First-principles data

B2NP [R3m] by GW (G₀W₀@PBE) => computed E<sub>g</sub>^dir 2.378 eV
Ca2Cr2O5 [Pbam], -1% biaxial strain in the (001) plane by PET-OMat-S (machine-learned potential) (remark: not the ground state) => atomic volume 12.1 Å^3/atom
potassium yttrium tetrafluoride (KYF<sub>4</sub>) [R-3m, rhombohedral] by r2SCAN => computed E<sub>g</sub>^dir 8.036 eV
AgScOSe [Pmm2, orthorhombic], on the lattice of AgAlOSe by LDA (remark: doubtful) => electronic density of states near the Fermi level (within about 0.2 eV) 0.214 states/eV per atom
indium(III) nitride (InN), -2.25% biaxial strain in the (11-20) plane by PBEsol => ε<sub>⊥</sub> (normal to the (11-20) plane) 2.219 %
YIn<sub>4</sub>N<sub>5</sub> [Immm, orthorhombic] by MACE-MPA-0+D3(BJ) (machine-learned potential) => ΔE<sub>f</sub> -0.28 eV/atom
LaYSc2O6 [P-3m1], -1.5% biaxial strain in the (0001) plane by r2SCAN => strain energy 5.503 meV per atom, half-trace of the in-plane stress tensor (compression negative) -4.032 GPa
HfZr<sub>3</sub>Si<sub>2</sub>Ge<sub>2</sub> [Pm, monoclinic] by vdW-DF-cx (remark: doubtful: it includes the strain energy of another functional's geometry) => ΔE<sub>f</sub> -0.89 eV/atom
gallium(III) phosphide (GaP), -1% biaxial strain in the (110) plane by revPBE => harmonic average of the effective mass of holes over crystal directions 0.227 m₀; vs experiment: unstrained GaP (F-43m): hole mass 0.6 m_e (single value)
Ga<sub>3</sub>PAsSb [Imm2, orthorhombic], -0.5% biaxial strain in the (001) plane by PBEsol => atomic volume 23.5 Å^3/atom
GeBiSbS<sub>4</sub>, freestanding sheet by PBE (remark: doubtful) => electron affinity χ 4.97 eV
Ti<sub>4</sub>FeS<sub>8</sub> [C2/m, monoclinic], at 5 GPa by r2SCAN => electronic density of states near the Fermi level (within about 0.4 eV) 0.421 states/eV per atom
HfTa<sub>2</sub>WC<sub>4</sub> [R3m, rhombohedral] by MACE-MPA-0 (machine-learned potential) => C44 232.9 GPa, Poisson's ratio (Voigt–Reuss–Hill average) 0.268, longitudinal wave velocity of the polycrystalline aggregate 6.616 km s⁻¹, transverse sound velocity v<sub>t</sub> of the polycrystalline aggregate 3.726 km s⁻¹, Debye temperature from elastic constants 551.4 K
KNdVO<sub>4</sub> [Pbcm, orthorhombic] by PBE+U => unit cell dimension a 12.97 Å, lattice parameter b 5.555 Å, c 5.510 Å
ordered Mg<sub>0.25</sub>Zn<sub>0.75</sub>O [Cm, monoclinic] by PBE+D3 => computed E<sub>g</sub>^dir 1.278 eV; vs experiment: Mg0.25Zn0.75O (alloy, wurtzite, P63mc): band gap 3.8 eV (film, 300 K, optical absorption)
CaMgZr<sub>2</sub>P<sub>4</sub> [P4/mmm, tetragonal] by PBE => C33 224.4 GPa, C44 42.66 GPa, Poisson's ratio (Voigt–Reuss–Hill average) 0.254, longitudinal wave velocity of the polycrystalline aggregate 6.582 km s⁻¹, transverse sound velocity v<sub>t</sub> of the polycrystalline aggregate 3.780 km s⁻¹, Debye temperature from elastic constants 462.6 K
Mo2ReS5Se, 2D form by PBEsol (remark: doubtful) => electronic density of states near the Fermi level (within about 0.2 eV) 0.447 states/eV per atom
SrBiTe2F, sheet by PBEsol (remark: doubtful) => harmonic average of the effective mass of holes over crystal directions 0.117 m₀
GaAl<sub>6</sub>Sb<sub>7</sub> [R3m, rhombohedral] by PBE => ΔE<sub>f</sub> -0.17 eV/atom
Na<sub>2</sub>TaNbO<sub>6</sub> [Fm-3m, cubic] by SevenNet-l3i5 (machine-learned potential) => K<sub>0</sub> 186 GPa
MoP4Ta2W [P3m1] by PBEsol => ΔE<sub>f</sub> -0.80 eV/atom
GeScSbTe<sub>4</sub> [I-4m2, tetragonal] by LDA => ΔE<sub>f</sub> -0.39 eV/atom
Ga<sub>5</sub>AlPAs<sub>5</sub> [P3m1, trigonal], +1.5% uniaxial strain along [1-100], other dimensions held by revPBE => computed energy gap 0.43 eV
LaYAl<sub>2</sub>O<sub>6</sub> [P4/mmm, tetragonal] by r2SCAN (remark: doubtful: it includes the strain energy of another functional's geometry) => ΔE<sub>f</sub> -3.63 eV/atom